Simulation summary

| compound | symmetry | system | measured | method | remark | result |
|---|---|---|---|---|---|---|
| ordered Hf₀.₅Ti₀.₅Ag | P4mm, tetragonal | - | - | DFT-r2SCAN | - | lattice constant a 3.345 Å; unit-cell parameter c 6.468 Å; ρ 10.14 g/cc; avg. NN distance r_NN 2.831 Å |
| MgPd₅ | Cmmm, orthorhombic | - | - | rMS-RPBEl | - | density of states within about 0.2 eV of the Fermi energy 1.001 states/eV per atom |
| ZrTe | P-6m2 | +1.5% uniaxial strain along [11-20] | - | WC | - | lowest zone-center optical phonon frequency (negative if imaginary) 200.1 cm⁻¹ |
| HfOZr₃ | Pm3̄m, cubic | - | - | DFT (LDA) | - | E_f -1.3 eV atom⁻¹ |
| AlZn₃ | R3̄m, rhombohedral | lattice fixed to that of Au₃Al | - | DFT-r2SCAN | - | avg. NN distance r_NN 2.737 Å; average of the 12 shortest interatomic distances from the Zn site 2.910 Å |
| Ge₂Hf₂SiTiZr₃ | Amm2, orthorhombic | - | - | DFT-r2SCAN | - | mean atomic volume 19 A^3/atom |
| Ba6HfO8 | Fm-3m | - | - | DFT-HSE06 | - | computed smallest direct gap 3.833 eV |
| AlCu₂PdPt₂Ti₃ | Amm2, orthorhombic | - | - | DFT (LDA) | - | density of states within about 0.2 eV of the Fermi energy 0.939 states/eV per atom |
| CaMgO₆Sn₂ | R3, rhombohedral | - | - | r2SCAN+D3(BJ) | - | total (electronic + ionic) dielectric constant 10 |
| CaAl2Te4 | P4/nbm | +1% biaxial strain in the (001) plane | - | DFT-PBEsol | without LO-TO splitting | maximum zone-center phonon frequency (no LO-TO splitting) 362 cm⁻¹ |
| chalcopyrite AlCuSe₂ | I4̄2d, tetragonal | +2% isotropic strain within the (100) plane | unstrained AlCuSe2 (chalcopyrite, I-42d): electronic permittivity 6.3 (from refractive index squared), refractive index 2.6 | DFT-PBEsol | doubtful | ε_∞ (isotropic average) 8.487; directionally averaged long-wavelength refractive index 2.913 |
| GaP | P6̄m2, hexagonal | - | GaP (cubic, F-43m): band gap 2.26 eV (300 K) | DFT-HSE06 | - | computed E_gap 0.0 eV |
| orthorhombic LaO₄Ta | - | uniaxial ε_[010] = +2%, ε_⊥ = 0 | - | CAM-B3LYP | - | computed smallest direct gap 8.287 eV |
| KLi2SbSe2S2 | Fmm2 | - | - | DFT (LDA) | doubtful: it includes the strain energy of another functional's geometry | mixing energy relative to KLi₂SbSe₄ and KLi₂SbS₄ in the I4̄2m structure 5.315 meV/atom |
| InTi₅ | P6̄2m, hexagonal | - | - | DFT-HSE06 | without LO-TO splitting | maximum zone-center phonon frequency (no LO-TO splitting) 273 cm⁻¹ |
| BNS₂Y₄ | P2/m, monoclinic | - | - | PET-OMat-S (machine-learned potential) | without LO-TO splitting | maximum zone-center phonon frequency (no LO-TO splitting) 502 cm⁻¹ |
| BrCs₂H₃K₂ | Pmmm, orthorhombic | - | - | r2SCAN+D4 | - | mean atomic volume 33 A^3/atom |
| GaIn₂N₃ | Pm, monoclinic | - | - | HISS | - | computed E_gap 1.8 eV |
| KORb | F4̄3m, cubic | - | - | DFT-PBEsol | - | mean atomic volume 23 A^3/atom |
| Ac₃Cs₂KTe₆ | C2/m, monoclinic | - | - | PET-MAD-S 1.6 (machine-learned potential) | - | mean atomic volume 44 A^3/atom |
| YZr₃ | P6₃/mmc, hexagonal | - | - | AM05 | - | density of states within about 0.2 eV of the Fermi energy 0.913 states/eV per atom |
| C₃GeSi₄ | Pmm2, orthorhombic | under 3 GPa | - | SevenNet-0 (machine-learned potential) | - | lowest zone-center optical phonon frequency (negative if imaginary) 110.7 cm⁻¹ |
| Al₂Au₂Y | I4/mmm, tetragonal | - | - | optB88-vdW | - | E_f -0.7 eV atom⁻¹ |
| InGa4Sb5 | R3m | - | - | PET-MAD-S 1.6+D3(BJ) (machine-learned potential) | - | mean atomic volume 30 A^3/atom |
| AlAu₂Pd₂ | I4/mmm, tetragonal | - | - | DFT-PBEsol | - | bulk modulus B_0 177 GPa |
| K6OPo2 | P-3m1 | - | - | r2SCAN+D3(BJ)-ATM | - | lowest zone-center optical phonon frequency (negative if imaginary) 49.95 cm⁻¹; ε_∞ (isotropic average) 4.037; directionally averaged long-wavelength refractive index 2.009 |
| Cl₄SW | P1̄, triclinic | - | volume 26.27 Å³/atom (diffraction) | r2SCAN+D3(BJ) | - | mean atomic volume 26 A^3/atom |
| Cu₂Ga₃ | P3̄m1, trigonal | uniaxially strained by +0.75% along [0001] | - | DFT-r2SCAN | - | density of states within about 0.2 eV of the Fermi energy 0.352 states/eV per atom; total energy per atom referenced to zero strain 0.493 meV/atom; longitudinal stress in uniaxial tension (+) or compression (−) 1.067 GPa |
| GaInO₇Zn₄ | P6₃/mmc, hexagonal | uniaxially strained by +1% along [11̄00] | - | DFT-PBEsol | - | lowest zone-center optical phonon frequency (negative if imaginary) 24.94 cm⁻¹ |
| LiSbTe₂ | R3̄m, rhombohedral | - | - | PET-OMat-S (machine-learned potential) | - | E_f -0.4 eV atom⁻¹ |
| KNa₂P | Pmmn, orthorhombic | - | - | PET-OMAD-S (machine-learned potential) | - | lowest zone-center optical phonon frequency (negative if imaginary) 56.41 cm⁻¹ |
| Hf2ScN | P63/mmc | -1.2% uniaxial strain along [11-20] | - | DFT-PBEsol | without LO-TO splitting | maximum zone-center phonon frequency (no LO-TO splitting) 509 cm⁻¹ |